Simulation summary

| crystal | symmetry | case | theory | result | experiment |
|---|---|---|---|---|---|
| tetragonal GeSi5N8 | I-4 | +0.75% axial strain in the [110] direction | DFT-LDA | energy difference ΔE with respect to the unstrained lattice 0.608 meV per atom; uniaxial stress (tension positive) 2.804 GPa | - |
| tetragonal barium zirconium titanium oxide (Ba2ZrTiO6) | P4mm | - | MACE-MPA-0 (machine-learned potential) | structural energy difference relative to the P4/mmm form 0.00 meV per atom | - |
| β-quartz SiO2 | - | +1.5% axial strain in the [1-100] direction | r2SCAN meta-GGA | energy difference ΔE with respect to the unstrained lattice 1.278 meV per atom; uniaxial stress (tension positive) 2.064 GPa | - |
| orthorhombic strontium tin sulfide (Sr2SnS4) | Ama2 | - | r2SCAN meta-GGA | a-axis lattice constant 10.05 Å; unit-cell edge length b 10.43 Å; lattice parameter c 7.303 Å; density 3.663 g/cm^3; average nearest-neighbor distance 2.547 Å; smallest first-neighbour distance of sulfur 2.394 Å | a = 9.977, b = 10.311, c = 7.243 Å (powder X-ray diffraction, on the paper's own axes); Sr2SnS4 (orthorhombic): density 3.66 g/cm³ (calculated from larger X-ray cell) |
| monoclinic Nb4AsP3 | Cm | biaxially strained by +1.6% in the (100) plane | DFT (PBEsol) | calculated energy band gap 0.00 eV | - |
| TaNb3As2P2 | Pmm2 | -3.6% biaxial strain in the (001) plane | PET-MAD-S 1.6 (machine-learned potential) | mean atomic volume 16.1 Å³/atom | - |
| tetragonal Eu2Au2Pb intermetallic | P4/mbm | - | PBE+U | a-axis lattice constant 8.350 Å; lattice parameter c 4.064 Å | - |
| InTe | - | sheet | HSE06 hybrid DFT | calculated minimum direct band gap 2.054 eV | - |